Computed values

| Crystal | Symmetry | Method | V/N [Å³ per atom] | experimental value |
|---|---|---|---|---|
| MnNaF4 | C2/m, #12 | r2SCAN meta-GGA | 13 | MnNaF4 (P21/c): volume = 12.78 Å³/atom (diffraction) |
| Na2EuScO4 | R-3m | r2SCAN meta-GGA | 13 | - |
| Gd2SnSe4 | Fdd2 | r2SCAN meta-GGA | 29 | - |
| ZnPd2Zr | Pmmn, #59 | r2SCAN meta-GGA | 16 | - |